DFT results

Within DFT-PBEsol, ordered W$_{0.5}$Mo$_{0.5}$ [P2$_1$/m, No. 11] (remark: doubtful) is found to have a mean ρ$_0$ × λ over crystal directions of 6.897 10⁻¹⁶ Ω m².
Experiment gives PdO (P42/mmc) at ambient pressure a volume of 12.23 Å³/atom (diffraction). tetragonal palladium monoxide [P4$_2$/mmc, No. 131] (at p = 15 GPa) was studied in DFT-r2SCAN, where its V/N equals 11.6 Å³/atom.
Within HSE06@PBE, potassium hydride [Fm-3m, No. 225] is found to have a theoretical lowest direct band-gap energy E$_{dir}$ of 4.506 eV.
Within DFT-PBE, NiAs-type scandium monotelluride [P6$_3$/mmc, No. 194] (+2.4% [0001] uniaxial strain) is found to have a theoretical band gap E$_g$ of 0.00 eV.
Within DFT-PBE, hexagonal close-packed metallic lithium (-1.5% [0001] uniaxial strain) (remark: doubtful: the k-mesh, or the interpolation on it, may be too coarse) is found to have a strain energy of 0.841 meV/atom and a uniaxial stress (+ tensile, − compressive) of -0.507 GPa.
rock-salt strontium telluride [Fm-3m, No. 225] was studied in DFT-PBEsol, where its Hill-averaged shear modulus G$_H$ equals 21.77 GPa, its VRH Young's modulus equals 54.27 GPa, its elastic stiffness c11 equals 86.19 GPa, its elastic stiffness c12 equals 10.37 GPa and its elastic stiffness c44 equals 14.76 GPa.
Within DFT-PBEsol, GaAl2N3 [I4/mmm] (remark: without LO-TO splitting) is found to have a highest optical phonon frequency at Γ of 708 1/cm.
Measurements on unstrained SrO (NaCl type, Fm-3m) find a smallest direct gap of 5.79 eV (single crystal, 2 K, direct gap at X point). Within HSE06@PBE, NaCl-type strontia (+1% (111) biaxial strain) is found to have a theoretical lowest direct band-gap energy E$_{dir}$ of 5.093 eV.
Within GW (G0W0@PBEsol), AgScSe$_2$ [P-3m1, No. 164] (+1.5% (0001) biaxial strain) is found to have a theoretical band gap E$_g$ of 1.55 eV.
Within r2SCAN+rVV10, Al$_2$InN$_3$ [P3m1, No. 156] (+3% (0001) biaxial strain) is found to have a theoretical band gap E$_g$ of 1.64 eV.
Experimentally, GaP (F-43m) has a hole mass of 0.67 m_e (300 K). Within PBE+D3(BJ), zinc-blende gallium(III) phosphide is found to have a hole conductivity effective mass (directional harmonic mean) of 0.206 m_0.
InAl2As3 [I-4m2] was studied in PET-OMat-S+D3(BJ) (machine-learned potential), where its V/N equals 24.5 Å³/atom.
Within DFT-PBEsol, PtHfSi [F-43m, No. 216] is found to have a ΔE$_f$ of -1.04 eV/atom.
CuRh [P3m1, No. 156] (keeping the AlCu lattice) was studied in DFT-PBEsol, where its DOS near E$_F$ (about ±0.2 eV) equals 1.188 states/eV per atom, its Fermi velocity averaged over the Fermi surface equals 2.979 10⁵ m/s, its ħω_p (directional average) equals 5.490 eV, its intraband plasma energy for polarisation parallel to the basal plane equals 5.844 eV, its Drude ħω_p (c-axis component) equals 4.704 eV and its mean ρ$_0$ × λ over crystal directions equals 7.155 10⁻¹⁶ Ω m².
As measured, unstrained CuAlO2 (delafossite, R-3m) has a highest zone-centre phonon of 767 cm⁻¹ (powder, Raman spectroscopy). Within PET-OMAD-S (machine-learned potential), delafossite CuAlO2 [R-3m] (+0.5% biaxial strain in the (0001) plane) (remark: without LO-TO splitting) is found to have a highest optical phonon frequency at Γ of 743 1/cm.
Ag2CuAl [I-4m2] was studied in DFT-r2SCAN, where its theoretical band gap E$_g$ equals 0.00 eV.
In experiments on unstrained PbSe (rocksalt, Fm-3m), the smallest direct gap is 0.29 eV (300 K). Within DFT-PBEsol, rock-salt PbSe [Fm-3m] (-0.5% biaxial strain in the (111) plane) (remark: doubtful: the gap is so narrow that the bands may be crossed or inverted) is found to have a theoretical lowest direct band-gap energy E$_{dir}$ of 0.090 eV.
Within SevenNet-0 (machine-learned potential), GaIn$_2$PAs$_2$ [I-4m2, No. 119] is found to have a ΔE$_f$ of -0.26 eV/atom.
Within PET-MAD-S 1.6 (machine-learned potential), CrB-type nickel monoboride is found to have a lowest optical-branch frequency at the BZ center (negative for an imaginary mode) of 188.1 1/cm.
Within DFT (LDA), TiAlCu2 [P4mm] is found to have a theoretical band gap E$_g$ of 0.00 eV.
When B (β-rhombohedral, R-3m) is measured, the hole mass is 1.8 m_e. Within PW91, α-boron is found to have a hole conductivity effective mass (directional harmonic mean) of 0.284 m_0.
NaCl-type scandium monoselenide was studied in DFT-PBEsol, where its elastic stiffness c44 equals 23.64 GPa, its Hill-averaged Poisson ratio equals 0.293, its v$_L$ (polycrystal) equals 5.362 km s⁻¹, its polycrystalline transverse sound velocity equals 2.902 km s⁻¹ and its θ$_D$^el equals 357.0 K.
Within PBEsol on HSE06 bands with spin–orbit coupling, B$_2$AsSb [P-4m2, No. 115] (+2.4% (001) biaxial strain) is found to have a hole mobility μ$_h$ at room temperature (averaged over directions) of 4721 cm2/V·s, an average hole mobility in the strained plane at room temperature of 4448 cm2/V·s and a component of the hole mobility tensor normal to the strained plane at room temperature of 5269 cm2/V·s.
Within PBE+D3(BJ), wurtzite magnesium sulphide [P6$_3$mc, No. 186] is found to have an effective mass of electrons of 0.26 m_0.
NbVCN [Pmm2, No. 25] was studied in TPSS, where its DOS near E$_F$ (about ±0.2 eV) equals 0.714 states/eV per atom and its Fermi velocity averaged over the Fermi surface equals 2.673 10⁵ m/s.
GaSrGeH [P3m1, No. 156] was studied in PET-OMAD-S (machine-learned potential), where its elastic stiffness c44 equals 36.03 GPa, its Hill-averaged Poisson ratio equals 0.225, its v$_L$ (polycrystal) equals 4.239 km s⁻¹, its polycrystalline transverse sound velocity equals 2.525 km s⁻¹ and its θ$_D$^el equals 314.4 K.
Within DFT-PBEsol, BeCuS2 [P-4m2] is found to have a bulk elastic modulus of 94 GPa.
Within DFT-r2SCAN, MAX-phase Ti$_2$CGe (+0.75% [0001] uniaxial strain) is found to have a strain energy of 0.606 meV/atom and a uniaxial stress (+ tensile, − compressive) of 1.958 GPa.
NbTaN [P3m1, No. 156] was studied in DFT-PBEsol, where its bulk elastic modulus equals 270 GPa.
Bi$_2$Mg$_2$Ba [P-3m1, No. 164] was studied in DFT-PBEsol, where its lowest optical-branch frequency at the BZ center (negative for an imaginary mode) equals 50.67 1/cm, its orientation-averaged phonon thermal conductivity at room temperature equals 5.397 W m-1 K-1, its phonon thermal conductivity perpendicular to the c-axis at room temperature equals 5.553 W m-1 K-1, its lattice thermal conductivity parallel to c (300 K) equals 5.083 W m-1 K-1 and its mean phonon thermal conductivity κ$_{ph}$ at room temperature, excluding phonon-isotope scattering equals 5.445 W m-1 K-1.
Within DFT-PBEsol, TaZr$_2$C$_2$N [P-3m1, No. 164] is found to have a bulk elastic modulus of 281 GPa.
As measured, MgH2O2 (P-3m1) has a volume of 8.15 Å³/atom (diffraction). brucite MgH$_2$O$_2$ was studied in PBE+D3(BJ), where its V/N equals 7.9 Å³/atom.